Experiment gives C (P63/mmc) a volume of 5.56 Å³/atom (diffraction). Within PET-OMAD-S (machine-learned potential), lonsdaleite (C) in P63/mmc is found to have a volume of 6 Å³ per atom.
Si4Ge3C in No. 215 was studied in GFN1-xTB (tight binding), where its volume equals 19 Å³ per atom.